Simulation summary

At the GFN1-xTB (tight binding) level, Ga6NP5 [C222] (+1.2% biaxial strain in the (001) plane) shows an energy relative to the unstrained cell of 2.009 meV/atom and a mean in-plane stress, positive in tension of 1.268 GPa.
According to DFT-LDA, a two-dimensional (2D) nanosheet of arsenic (remark: doubtful) has a work function of 4.1 eV.
According to DFT-LDA, trigonal lanthanum yttriate [P3m1, #156] (-1.2% uniaxial deformation along [1-100]) has a volume of 14 Å³ per atom.
According to r2SCAN+rVV10, cubic Ba2 O6 Sn1 Ti1 [Fm-3m, #225] (at 6 GPa) has a theoretical band gap of 3.6 eV.
At the HSE06@PBE level, trigonal Ba1 F6 Zn2 [P-3m1, #164] shows a theoretical band gap of 6.1 eV.
At the PET-OMat-S (machine-learned potential) level, Fe4C [Pm-3m] shows an energy of formation of 0.1 eV per atom.
According to WC, monoclinic O8 Si3 Sn1 [C2/m, #12] (biaxially strained by +0.5% in the (100) plane) has a hole mass (harmonic mean over directions) of 1.343 m_e, an energy relative to the unstrained cell of 0.616 meV/atom and a mean in-plane stress, positive in tension of 2.266 GPa.
At the rSCAN level, rhombohedral Cr1 N2 Ti1 [R-3m, #166] shows a density of states within about 0.4 eV of the Fermi level of 0.239 states/eV per atom, a spin polarisation near the Fermi level of -67.97 % and a largest spin moment on one atom of 2.503 μB.
At the SevenNet-0 (machine-learned potential) level, hexagonal Hf1 N2 Nb1 [P-6m2, #187] shows a bulk modulus of 292 GPa.
According to WC, a two-dimensional (2D) nanosheet of Te4 V1 W1 (at the lattice parameters of TaWTe4) has a work function of 5.0 eV.
As measured, Na2WO4 (Fd-3m) has a volume of 13.59 Å³/atom (298 K, diffraction). At the DFT-LDA level, orthorhombic sodium wolframate [Cmcm, #63] shows a volume of 14 Å³ per atom.
At the PET-OMat-S (machine-learned potential) level, trigonal Mo2 N4 Ta1 W1 [P3m1, #156] (remark: without LO-TO splitting) shows a top optical phonon of 564 cm⁻¹.